PET-MAD-S 1.6 (machine-learned potential) run on Ca2CuGa3Al4 (space group #21), Ge dopant on a Ga site (Ge(Ga)) (5-fold site), 1 in 9 finished: substitution energy = 0.13 eV
HSE06 run on BaSr2Pd2 (space group Cmc21) finished: electronic density of states near the Fermi level (within about 0.2 eV) = 0.406 states/eV per atom
PBEsol run on Fe3Ge (space group Fm-3m), (110) surface, 4.0 Å film finished: surface formation energy = 2.13 J/m^2
PET-OMat-S (machine-learned potential) run on TiCo2Al2 (space group R3m), (11-20) surface, 6.9 Å film (remark: doubtful: the cells may differ in a second way, such as a distortion that only some of them made, so their differences needn't come from the stated change) finished: surface formation energy = 1.46 J/m^2
r2SCAN+rVV10 run on stannous sulfide (space group #36) finished: average volume per atom = 24.7 Å³/atom [experiment: SnS (Pnma): volume = 24.54 Å³/atom (diffraction)]
HSEsol run on Ba2OsHO6 (space group Cm) (remark: not the ground state; doubtful) finished: calculated largest E_g near the Fermi energy = 1.308 eV
PET-OMAD-S (machine-learned potential) run on Na3LiBe4Sb4 (space group #107) finished: average volume per atom = 20.5 Å³/atom
MACE-MPA-0 (machine-learned potential) run on Sc4Mn4Pb3Si (space group #107) finished: E_f = -0.20 eV atom⁻¹
optB88-vdW run on TiPdIn, (10-10) surface slab, about 8 Å thick (remark: doubtful: the average over energy may be far from the value at the Fermi level itself, and can even change the other way) finished: electronic density of states near the Fermi level (within about 0.2 eV) = 1.223 states/eV per atom
HSE06 run on Ca2Pd3Ga (space group #166), Ta dopant on a Ca site (Ta(Ca)), 25% Ta finished: electronic density of states near the Fermi level (within about 0.4 eV) = 0.477 states/eV per atom
PBEsol run on C15 ScIr2, Hf dopant on a Sc site (Hf(Sc)), 1 in 8 finished: substitution energy = 0.16 eV
AM05 run on CaMg2Al2N4 (space group #8) (remark: doubtful: it includes the strain energy of another functional's geometry) finished: E_f = -1.22 eV atom⁻¹
PET-OMat-S (machine-learned potential) run on EuPt2Si2 (space group Fmmm), neutral Eu-on-Pt antisite, 30-atom cell, from the pure elements finished: formation energy E_f = 2.61 eV
PET-OMat-S (machine-learned potential) run on CaLa3Se4 (space group #65), neutral Se-site vacancy (V(Se)) (next to 1 Ca and 5 La), 32-atom cell, from the pure elements finished: formation energy E_f = 4.57 eV
PBEsol run on VIr3In2(110) surface (space group #123), 8.2 Å film finished: surface formation energy = 1.86 J/m^2
HISS run on In2SiS3 (space group #2), freestanding sheet, 1 layer finished: calculated minimum vertical band gap = 3.204 eV, hole effective mass (harmonic mean over directions) = 2.004 mₑ
HISS run on Li2O (space group P42/mnm), (001) surface, 18.4 Å film finished: calculated band gap = 5.16 eV [experiment: bulk Li2O (Fm-3m): band gap = 8.0 eV (single crystal)]
r2SCAN run on chalcopyrite zinc germanium diarsenide, W dopant on a Ge site (W(Ge)), 1 in 10 finished: net spin magnetic moment per cell = 2 Bohr magnetons, max. atomic spin moment m_s = 1.159 Bohr magnetons
PBEsol run on La3HfBi5 (space group #193), Sr dopant on a La site (Sr(La)), 1 in 12 finished: substitution energy = 0.44 eV
r2SCAN run on Ti4Ru5Ge(110) surface (space group #123), 8.6 Å film finished: average nearest-neighbour interatomic distance = 2.556 angstrom, film thickness (nucleus to nucleus) = 7.068 angstrom, minimum distance between any two atoms = 2.468 angstrom
revPBE0 run on monoclinic Cu2SiS3, Fe dopant on a Si site (Fe(Si)), 1 in 6 (remark: doubtful) finished: calculated largest E_g near the Fermi energy = 1.648 eV [experiment: undoped Cu2SiS3 (Cc): band gap = 2.56 eV (powder)]
optPBE-vdW run on Sc2NS (space group P63/mmc), (11-20) surface, 8.3 Å film finished: E_vac − E_F = 3.30 eV
HSE06 run on Ga3Al3N2P4 (space group #6), Pb dopant on a Ga site (Pb(Ga)) (next to 3 N), 1 in 6 finished: calculated largest E_g near the Fermi energy = 0.393 eV, calculated HOMO-LUMO energy gap ΔE_HL = 0.000 eV
HSE06 run on Ni5In3Sn2(110) surface (space group #63), 7.9 Å film finished: E_vac − E_F = 4.32 eV
LAK run on C15 TiCo2 (space group Fd-3m), Cd substituting for Ti, 1 in 8 (remark: doubtful: it includes the strain energy of another functional's geometry) finished: substitution energy = 1.77 eV
LDA run on ScBN2(11-20) surface (space group #156), 9.1 Å film (remark: doubtful: it includes the strain energy of another functional's geometry) finished: surface formation energy = -1.64 J/m^2
PBEsol run on WSi2C3(010) surface (space group #44), 19.1 Å film finished: electronic density of states near the Fermi level (within about 0.2 eV) = 0.351 states/eV per atom
r2SCAN run on Sr2CuPAs (space group #36) finished: average volume per atom = 26.4 Å³/atom
PBEsol run on TaNbGe (space group #62) finished: E_f = -0.46 eV atom⁻¹
MS1 run on magnesium tin nitride(110) surface (space group #122), 8.5 Å film finished: IP = 5.22 eV
r2SCAN run on Ag4Sn2Se5 (space group C2/m), Ga substituting for Sn, 1 in 6 finished: substitution energy = 0.08 eV
LDA run on SrPtAl2(11-20) surface (space group #166), 10.8 Å film finished: calculated band gap = 0.00 eV